DFT results

Q: What does DFT (r2SCAN) give for HfCuGeAs (P4/nmm)?
A: The mean atomic volume is 16.4 Å³/atom.

Q: What does DFT (r2SCAN) give for Ba2Pt4ZnIn3 (P-4m2)?
A: The mean atomic volume is 23.8 Å³/atom.

Q: What does DFT (r2SCAN) give for Ca2Cu3AgGe4 (P-4m2)?
A: The mean atomic volume is 18.0 Å³/atom.

Task: estimate the DFT (r2SCAN) result for Ho12Pt7In (I4/mcm).
Answer: mean atomic volume 23.6 Å³/atom
Experiment gives it a volume of 23.37 Å³/atom (diffraction).

Task: estimate the DFT (r2SCAN) result for TbReB4 (Pbam).
Answer: mean atomic volume 10.4 Å³/atom

Task: estimate the r2SCAN+U result for FeSe2O5 (C2/c).
Answer: mean atomic volume 13.8 Å³/atom

Q: What does r2SCAN+rVV10 give for Tl2TeSe3 (C2/c)?
A: The mean atomic volume is 29.5 Å³/atom.

Task: estimate the DFT (r2SCAN) result for MgPd14Sb (P4/mmm).
Answer: mean atomic volume 15.2 Å³/atom

Q: What does r2SCAN+rVV10 give for K2NaInBr4 (P2/m)?
A: The mean atomic volume is 33.0 Å³/atom.

Q: What does DFT (r2SCAN) give for CePa2Pu3N6 (C2/m)?
A: The mean atomic volume is 15.5 Å³/atom.

Task: estimate the DFT (r2SCAN) result for Ca3NbN3 (Cmcm).
Answer: mean atomic volume 17.1 Å³/atom

Q: What does DFT (r2SCAN) give for CeAm3O8 (R-3m)?
A: The mean atomic volume is 13.1 Å³/atom.

Q: What does DFT (r2SCAN) give for Hf2FeCo3 (R-3m)?
A: The mean atomic volume is 13.9 Å³/atom.

Task: estimate the DFT (r2SCAN) result for CaRuIn4 (Pmma).
Answer: mean atomic volume 23.2 Å³/atom

Task: estimate the DFT (r2SCAN) result for Ag8Zn (I4/mmm).
Answer: mean atomic volume 16.9 Å³/atom

Task: estimate the DFT (r2SCAN) result for Sc11Pt4Al9 (Cmmm).
Answer: mean atomic volume 19.0 Å³/atom

Q: What does DFT (r2SCAN) give for RbCdB3O6 (C2/c)?
A: The mean atomic volume is 13.6 Å³/atom.

Q: What does DFT (r2SCAN) give for Zr6As2N (C2/m)?
A: The mean atomic volume is 18.6 Å³/atom.

Task: estimate the DFT (r2SCAN) result for Rh4Pt2Sn2B (I4/mmm).
Answer: mean atomic volume 14.7 Å³/atom

Q: What does DFT (r2SCAN) give for Nb3WFe8 (P3m1)?
A: The mean atomic volume is 13.5 Å³/atom.

Task: estimate the DFT (r2SCAN) result for InAl2F9 (P321).
Answer: mean atomic volume 12.2 Å³/atom

Q: What does DFT (r2SCAN) give for HfTi2Se (Cmcm)?
A: The mean atomic volume is 17.4 Å³/atom.

Q: What does DFT (r2SCAN) give for Zr4Ti3 (P6_3/m)?
A: The mean atomic volume is 20.8 Å³/atom.

Task: estimate the DFT (r2SCAN) result for SrRh2Cu (R3m).
Answer: mean atomic volume 21.1 Å³/atom

Q: What does r2SCAN+U give for RbNp(SO4)2 (P2_1/c)?
A: The mean atomic volume is 14.5 Å³/atom.
In the lab, it shows a volume of 14.26 Å³/atom (296 K, diffraction).

Q: What does DFT (r2SCAN) give for TiFe3Si2 (P-3m1)?
A: The mean atomic volume is 10.9 Å³/atom.

Q: What does r2SCAN+rVV10 give for C23H15BrO (P21)?
A: The mean atomic volume is 9.8 Å³/atom.

Task: estimate the DFT (r2SCAN) result for PdAg8Au3 (P2/m).
Answer: mean atomic volume 17.1 Å³/atom

Task: estimate the r2SCAN+U result for AgNiCrF6 (P-31c).
Answer: mean atomic volume 13.6 Å³/atom

Q: What does DFT (r2SCAN) give for Rb5Tl3O (Cmcm)?
A: The mean atomic volume is 37.8 Å³/atom.
In experiments on Rb5Tl3O (Cmcm), the volume is 36.78 Å³/atom (273 K, diffraction).

Q: What does DFT (r2SCAN) give for NaSc(HPO4)2 (Cc)?
A: The mean atomic volume is 11.6 Å³/atom.
When it is measured, the volume is 11.67 Å³/atom (293 K, diffraction).

Q: What does DFT (r2SCAN) give for Ti4WAl3 (P4/mmm)?
A: The mean atomic volume is 15.9 Å³/atom.